Calculated properties

Calculations on NbMoTe4 (P-6m2) with rev-vdW-DF2 yield a volume of 25.9 A^3/atom. With r2SCAN, we obtain for FeCoNi (P3m1) (uniaxially strained by -3% along [0001]) an average DOS within approximately ±0.2 eV of the Fermi level of 1.017 states/eV per atom, an average electron speed at the Fermi level of 2.757 10⁵ m/s, a spin polarization near the Fermi level of -74.93 % and a largest local magnetic moment (spin contribution) of 2.744 μ_B. Calculations on a 2D sheet of InSe (indium(II) selenide) (-2% equibiaxial in-plane strain) with HSE06 yield a computed smallest direct gap of 2.609 eV. Calculations on cubic Laves phase TiCo2 (uniaxially strained by -3% along [001]) with EAM (force field) yield a strain energy per atom of 5.564 meV atom⁻¹ and a uniaxial tensile stress (negative in compression) of -4.416 GPa. Calculations on BaLaGaO4 (I4mm) (-3% uniaxial strain along [001]) with PBE (remark: doubtful) yield a maximum first-shell O–neighbour separation r_max of 2.401 angstrom. With PBEsol, we obtain for PbCaTiSnO6 (F-43m) a computed E_gap of 3.00 eV. Calculations on AgTaO3 (Pm-3m) (on the lattice of KTaO3) with PBEsol yield a wavenumber of the lowest-lying optical phonon at the Brillouin zone centre (negative if imaginary) of -57.09 cm^-1, a ⟨ε_∞⟩ of 6.806, a long-wavelength refractive index n_∞ averaged over polarisation directions of 2.609 and a Δn (n_e − n_o) of 0.000. With SCAN, we obtain for YScSi2O7 (C2/c) (C2 ordering, 33% unlike pairs) (remark: doubtful: it includes the strain energy of another functional's geometry) a heat of formation of -3.54 eV atom⁻¹. Calculations on Ag3PS3 (R3c) with AM05 yield a CBM effective mass of 0.45 mₑ. With PBE+D3(BJ), we obtain for TiReS2Se2 (P3m1) a magnetization M of 0.07 Bohr magnetons per atom. With SCAN, we obtain for SnPb3C2Ge2 (P3m1) an average DOS within approximately ±0.2 eV of the Fermi level of 0.341 states/eV per atom. With r2SCAN+rVV10, we obtain for Ta2O5 (ditantalum pentoxide) (Cmmm) a hole effective mass (harmonic mean over directions) of 2.092 mₑ. Calculations on ScYN2 (P4/mmm) with r2SCAN yield a volume of 13.2 A^3/atom. Calculations on ordered NaTa0.5Nb0.5O3 (Pmm2) with PBE yield a mass per unit volume of 5.447 g/cm^3, a mean NN distance of 2.067 angstrom, a cell length a of 3.960 angstrom, a b lattice parameter of 7.919 angstrom, a length of lattice vector c of 4.043 angstrom and a mean bond length between the Na site and its 12 nearest neighbours of 2.830 angstrom. With MACE-MPA-0 (machine-learned potential), we obtain for CaPbHf2O6 (Amm2) a wavenumber of the lowest-lying optical phonon at the Brillouin zone centre (negative if imaginary) of -30.48 cm^-1. With HSE06, we obtain for chalcopyrite magnesium silicon nitride (uniaxially strained by -0.8% along [001]) a computed smallest direct gap of 4.928 eV. Experiment gives MgSiN2 (Pna21) a smallest direct gap of 6.35 eV (film, optical transmittance). Calculations on MgZnCl4 (P-4m2) (-1% uniaxial strain along [110]) with PET-MAD-S 1.6+D3(BJ) (machine-learned potential) yield a volume of 24.6 A^3/atom. With RPBE, we obtain for NiCuAl (I4mm) (-1% biaxial strain parallel to (100)) an average DOS within approximately ±0.2 eV of the Fermi level of 0.449 states/eV per atom and an average electron speed at the Fermi level of 6.555 10⁵ m/s. Calculations on TiHfCN (P4/mmm) with PBE (remark: without LO-TO splitting) yield a top zone-centre optical mode of 620 cm^-1. With r2SCAN, we obtain for SrTl (Pm-3m) (-1.2% biaxial strain parallel to (001)) an average DOS within approximately ±0.2 eV of the Fermi level of 0.512 states/eV per atom, an average electron speed at the Fermi level of 8.752 10⁵ m/s, a strain energy per atom of 1.940 meV atom⁻¹ and a half-trace of the in-plane stress tensor (compression negative) of -0.659 GPa. With PBE0@PBE, we obtain for Tl2CdSnTe4 (I-42m) (uniaxially strained by +1.5% along [110]) a computed E_gap of 1.61 eV. Calculations on NbZrSi2O8 (I-4m2) (-1.5% biaxial strain in the (110) plane) with PBEsol yield a cell length a of 6.610 angstrom, a length of lattice vector c of 5.835 angstrom, a mass per unit volume of 4.800 g/cm^3, a mean NN distance of 1.709 angstrom, a d_min(Zr–first shell) of 2.140 angstrom and a maximum first-shell Zr–neighbour separation r_max of 2.218 angstrom. With HSEsol, we obtain for a 2D sheet of CaHgCl4 a computed E_gap of 3.93 eV. With HSE06+D3(BJ), we obtain for Zr3Ge3N8 (R-3m) a computed smallest direct gap of 0.440 eV. Calculations on Fe3CoPtNi (P3m1) (-2.25% biaxial strain in the (0001) plane, other dimensions held) with EAM (force field) yield a strain energy per atom of 19.84 meV atom⁻¹ and a half-trace of the in-plane stress tensor (compression negative) of -13.06 GPa. With LAK, we obtain for Heusler MnRh2Ge (Fm-3m) a magnetization M of 1.26 Bohr magnetons per atom. Experiment gives it a saturation moment per atom of 1.07 μB (L2_1). With r2SCAN+rVV10, we obtain for VCr2AlO6 (R3) (-1% biaxial strain parallel to (0001)) (remark: not the ground state) a largest local magnetic moment (spin contribution) of 2.457 μ_B. Calculations on TaNbW2S8 (P1) with vdW-DF2 (remark: doubtful: it includes the strain energy of another functional's geometry) yield a heat of formation of -1.10 eV atom⁻¹. With SCAN, we obtain for TiTaSi2 (Pmmm) a heat of formation of -0.37 eV atom⁻¹. Calculations on ScCuTe2 (P3m1) with PBE yield a heat of formation of -0.76 eV atom⁻¹. With PW91, we obtain for delafossite PdCoO2 (R-3m) (remark: doubtful) an average DOS within approximately ±0.2 eV of the Fermi level of 0.187 states/eV per atom. Calculations on SnSi7 (P-43m) (+1% biaxial strain in the (001) plane) with PET-OMAD-S (machine-learned potential) yield a strain energy per atom of 1.601 meV atom⁻¹ and a half-trace of the in-plane stress tensor (compression negative) of 1.157 GPa.